- chalcopyrite ZnSnP2 (space group I-42d): BEEF-vdW calculated largest E_g near the Fermi energy 0.928 eV, calculated gap between the highest occupied and lowest unoccupied levels 0.928 eV [measured: band gap 1.45 eV (chalcopyrite)]
- chalcopyrite CuGaTe2 (space group I-42d), Al substituting for Ga, 1 in 10: DFT-HSE06 calculated largest E_g near the Fermi energy 1.448 eV, calculated gap between the highest occupied and lowest unoccupied levels 1.448 eV [measured: undoped CuGaTe2 (I-42d): band gap 1.2 eV]